Simulation summary

r²SCAN gives LiBa2OsO6 (Fm-3m) a volume of 13.3 Å³ per atom. Experimentally, LiBa2OsO6 (Fm-3m) has a volume of 13.31 Å³/atom (diffraction).

r2SCAN+U gives Li2CoCl4 (Cmmm) a density of 2.67 g/cm³ and an energy above competing phases of 0 meV/atom.

r²SCAN gives Mn3RhC (Pm-3m) a net moment of 0.00 μB per atom.

r²SCAN gives TiN (titanium nitride) (P63/mmc) an energy of formation of -1.71 eV per atom. When TiN (cubic, Fm-3m) is measured, the formation enthalpy is -338.1 kJ/mol, or -1.752 eV/atom (298 K).

r²SCAN gives CsLaTa2O7 (P4/mmm) a volume of 15.8 Å³ per atom.

PBE+U predicts that Li2FeO3 (Cc) has a density of 3.74 g/cm³.

r2SCAN+U gives NaCrTc2O6 (Cm) a calculated band gap of 1.55 eV.

r2SCAN+rVV10 gives LaC9 (C2/m) (non-spin-polarized) a volume of 10.4 Å³ per atom.